Calculated properties

RuCo4Cu [C2/m]; PBE; calculated band gap 0.0 eV
NiSi2 [Fm-3m], -3% uniaxial strain along [110], other dimensions held; PBEsol; minimum optical phonon frequency ω_min at the Γ point (imaginary modes negative) 315.9 1/cm
HfWTiO6 [Imm2]; PBE+U (remark: doubtful: the run may have ended in a false, metastable or unconverged electronic or spin state); calculated band gap 0.0 eV
ScGaInAlO6 [Cm], -0.8% uniaxial strain along [010]; PBEsol (remark: doubtful); hole conductivity effective mass (directional harmonic mean) 2.005 m₀
WMoNi5Ir [Amm2], on the lattice of WMoRu5Ir; LDA; calculated band gap 0.0 eV
PtCrO2 [C2/m], -3% uniaxial strain along [001]; PBE; volume per atom 11 Å^3/atom
Ga2AlAs3 [Cm]; MS2; hole conductivity effective mass (directional harmonic mean) 0.167 m₀
Fe2Co3Au3 [Pmmm], at 8 GPa; PBE; density of states within about 0.2 eV of the Fermi energy 0.811 states/eV per atom; spin polarization P close to the Fermi level -64.39 %; maximum local spin moment 2.965 μ_B
InGa3Al2N6 [P-4m2], +3% biaxial strain in the (001) plane; revPBE+D3; calculated E_g (direct) 1.409 eV
ordered Sc0.8Ga0.2N [Immm]; r²SCAN; hole conductivity effective mass (directional harmonic mean) 0.425 m₀; polycrystalline shear modulus in the Voigt-Reuss-Hill approximation 146.7 GPa; VRH Young's modulus 358.3 GPa; ν (Hill average) 0.221; longitudinal sound velocity v_l (polycrystalline) 9.226 km s⁻¹
InGa5Sc2N8 [P-42m], -1% uniaxial strain along [001]; GFN1-xTB (tight binding); elastic strain energy 0.330 meV per atom; σ_uniaxial (tensile > 0) -0.884 GPa
Sn2Ge3C7 [P3m1]; SevenNet-0 (machine-learned potential) (remark: doubtful: it relaxed to a cell whose proportions differ from the given one's by over 8%); bulk modulus B 80 GPa
monoclinic ZrO2 [P21/c], at 16 GPa; HSE06@PBE; calculated E_g (direct) 6.262 eV; vs experiment: ZrO2 (monoclinic, P21/c) at ambient pressure: smallest direct gap 5.3 eV (electron energy loss spectroscopy)
wurtzite Si0.5Ge0.5, -2.4% uniaxial strain along [0001]; PBE; elastic strain energy 7.105 meV per atom; σ_uniaxial (tensile > 0) -4.332 GPa
ordered AgI0.5Br0.5 [Imma]; PET-OMAD-S (machine-learned potential); ΔE_f -0.3 eV atom⁻¹
Ni3Sn4 [C2/m], +0.5% uniaxial strain along [010]; PBE; density of states within about 0.2 eV of the Fermi energy 0.445 states/eV per atom; elastic strain energy 0.130 meV per atom; σ_uniaxial (tensile > 0) 0.477 GPa
LaAgTi2O6 [P4/mmm]; r²SCAN; calculated E_g (direct) 2.530 eV
Fe2Co3Pd3 [P4mm]; EAM (force field); bulk modulus B 181 GPa
CoAgCu4 [R-3m]; r²SCAN; density of states within about 0.2 eV of the Fermi energy 0.338 states/eV per atom; spin polarization P close to the Fermi level -16.50 %; maximum local spin moment 1.914 μ_B
Ga2PAs [Cmm2], -2% uniaxial strain along [100]; PBEsol; longest As–neighbour distance in the first coordination sphere 2.444 Å; mean transverse strain ε_trans 0.457 %
YSc4InN6 [C2]; SevenNet-l3i5 (machine-learned potential); minimum optical phonon frequency ω_min at the Γ point (imaginary modes negative) 134.6 1/cm
GaN, at 1.5 GPa; HSEsol; calculated band gap 2.8 eV; vs experiment: GaN (hexagonal, P63mc) at ambient pressure: band gap 3.4 eV
LaFe4P12 [Im-3]; PBE; net magnetization 0.0 μB per atom
Al4TeSe2S, 2D slab, +6% biaxial strain in its plane; PBE (remark: doubtful); electron affinity χ 4.2 eV